* GeTe₂ [Fdd2, #43]: HSE calculated minimum vertical gap between the valence and conduction bands 1.28 eV, calculated Eg^SOC 1.04 eV [expt.: GeTe2 (phase not stated): optical gap 0.82 eV (film, annealed at 100 °C, partly crystallised, Tauc plot)]
* ZnBeSe₂ [I4̄2d, #122]: a hybrid's calculation of manganese's light (HSE06 ΔSCF on r2SCAN+U's structure, scaled to measurement) Mn²⁺ photoluminescence (PL) energy 2.089 eV
* InGeTe₂(112̄6) surface [R3̄m, #166]: r2SCAN+rVV10 surface energy per unit area 0.40 J/m2
* Y5Ge3 [P63/mcm], (0001) surface: BEEF-vdW, on RPBE's structures E_ads(O) from BEEF-vdW -3.54 eV